compound, symmetry, lab value, functional, volume [Å³/atom]
Cu, No. 227, Cu (Fm-3m): volume 11.60 Å³/atom (diffraction), CHGNet 0.3.0 (machine-learned potential), 12.5